NbCoB2 (Pnma): calculated and measured properties

Volume
- calculated, PET-OMAD-S (machine-learned potential): 9.373 Å³/atom
- calculated, GGA-PBE: 9.6 Å³/atom
- calculated, r²SCAN+rVV10: 9.437 Å³/atom
- calculated, GGA-PBEsol: 9.37 Å³/atom
- calculated, r²SCAN: 9.51 Å³/atom
- lab: 9.72 Å³/atom (diffraction)